First-principles data

* BaPb2O3 (space group Imma): DSH computed band gap 2.72 eV
* ordered Sn₀.₁₂₅Ge₀.₁₂₅Si₀.₇₅ (space group Pmm2), at 1 gigapascals: HSE06 computed band gap 0.75 eV
* As₂GaN₂Sb₃ (space group Amm2): HSE06 volume 19.8 Å³ per atom
* AlGa₂P₂Sb (space group P3m1), at 3 gigapascals: PBEsol lowest optical phonon at the zone centre (negative if imaginary) 46.03 cm⁻¹, mean lattice thermal conductivity at 300 K 18.61 W/(m K), lattice thermal conductivity across the c axis at 300 K 21.93 W/(m K), lattice thermal conductivity along the c axis at 300 K 11.96 W/(m K), mean lattice thermal conductivity at 300 K with a single isotope of each element 18.92 W/(m K)
* Al₂Co₅La (space group I4/mmm): r2SCAN (remark: without LO-TO splitting) top optical phonon 359 cm⁻¹
* MoPt₅ (space group Cmmm): PBEsol computed band gap 0.00 eV
* Ba₂GaNbO₆ (space group Fm3̄m): LDA computed band gap 3.47 eV
* BFe (space group P6̄m2), +2.25% isotropic strain within the (112̄0) plane: SCAN volume 8.2 Å³ per atom [experimental value: unstrained BFe (Pnma): volume = 8.23 Å³/atom (300 K, diffraction)]